Computed values

compound & symmetry & case & functional & remark & result & measured \\
\hline
Nb7Mo & Pm-3 & - & GFN1-xTB (tight binding) & - & lowest optical-branch frequency at the BZ center (negative for an imaginary mode) -70.45 cm-1 & - \\
NbTaS$_{5}$ & P1, No. 1 & - & MACE-MPA-0+D3(BJ) (machine-learned potential) & - & average volume per atom 21.6 Å^3/atom & - \\
NiPdCo & P3m1, No. 156 & - & DFT-r2SCAN & doubtful: it includes the strain energy of another functional's geometry & E$_{form}$ 0.08 eV/atom & - \\
CoCu2 & Fm-3m & - & DFT-PBEsol & - & DOS near E$_{F}$ (about ±0.2 eV) 1.735 states/eV per atom; average v$_{F}$ 1.563 10⁵ m/s; spin polarisation of the electronic states near the Fermi level -77.94 %; maximum local spin moment 1.467 μ_B & - \\
AlInAsSb & R3m, No. 160 & -1.2% isotropic strain within the (0001) plane & DFT-PBE & - & average volume per atom 29.3 Å^3/atom & - \\
Al$_{3}$GaO$_{6}$ & R$\bar{3}$, No. 148 & - & SevenNet-l3i5 (machine-learned potential) & - & Voigt–Reuss–Hill shear modulus 108.5 GPa; Young's modulus (Voigt–Reuss–Hill average) 270.2 GPa; elastic stiffness constant C$_{11}$ 394.7 GPa; elastic stiffness constant C$_{12}$ 128.4 GPa; elastic stiffness constant C$_{13}$ 64.66 GPa; elastic stiffness constant C$_{33}$ 309.8 GPa & - \\
hexagonal boron nitride & - & +2.4% isotropic strain within the (0001) plane & GW (G₀W₀@PBE) & - & calculated direct gap E$_{g}$,dir 4.832 eV & BN (hexagonal (layered), P63/mmc): smallest direct gap = 6.42 eV (film, 300 K, photocurrent excitation spectroscopy) \\
SrAgAsS$_{3}$ & Cc, No. 9 & - & DFT-PBE & doubtful & harmonic average of the effective mass of holes over crystal directions 2.137 m0 & - \\